* ZnCu2Sc (space group Fm-3m): PET-MAD-S 1.6 (machine-learned potential) average volume per atom 14 A^3/atom
* V5Ni (space group P63/mmc), on the lattice of Ta5Ni: DFT-PBEsol net spin moment 0.1 μ_B/atom
* K4Zn4As2BiSb (space group I4mm): DFT-r2SCAN calculated VBM–CBM gap 0.0 eV
* GaAl6Sb4As3 (space group R3m), -1.5% biaxial strain in the (0001) plane: DFT-HSE06 calculated VBM–CBM gap 1.1 eV
* CHP5O3 (space group Cc): HSE06+D3 calculated minimum direct energy gap 1.786 eV, hole conductivity effective mass (directional harmonic mean) 1.261 m_0
* CsCl-type CoSi: GW (G0W0 from PBEsol) density of states within about 0.2 eV of the Fermi energy 0.858 states/eV per atom, degree of spin polarisation around EF -61.15 %
* Pd3Mo (space group P6_3/mmc): EAM (force field) Voigt–Reuss–Hill shear modulus 34.74 GPa, Hill Young's modulus EH 96.85 GPa, c11 201.1 GPa, c12 137.7 GPa, c13 107.4 GPa, c33 262.5 GPa
* Mg4SSeTe2 (space group C2/m): AM05 average volume per atom 23 A^3/atom
* AlMn4Hf3 (space group R-3m): v2-sregTM net spin moment 0.6 μ_B/atom
* CO2 (space group P4_2/mnm): PET-OMAD-S+D3(BJ) (machine-learned potential) average volume per atom 15 A^3/atom [experiment: CO2 (Pa-3): volume 14.82 Å³/atom (150 K, diffraction)]
* MnCrVGe (space group F-43m): PET-OMat-S (machine-learned potential) lowest zone-center optical phonon frequency (negative if imaginary) 210.6 cm^-1
* CSi7 (space group P-4m2), under uniaxial strain of +1.5% in the [110] direction: MACE-MPA-0 (machine-learned potential) strain energy 0.820 meV per atom, longitudinal stress in uniaxial tension (+) or compression (−) 1.010 GPa
* BiZnBaNa (space group F-43m), at the lattice parameters of NaBaHgBi: DFT-r2SCAN calculated minimum direct energy gap 0.903 eV
* ZrTi5N8 (space group Cmmm), on the lattice of ZrTi5O8: DFT-r2SCAN mean NN distance 2.049 angstrom, mean first-shell distance at the N site 2.083 angstrom
* CrAg3H6 (space group C2/m): DFT-HSE06 net spin moment 0.3 μ_B/atom
* Fe2O (space group P-3m1): DFT-PBEsol average volume per atom 10 A^3/atom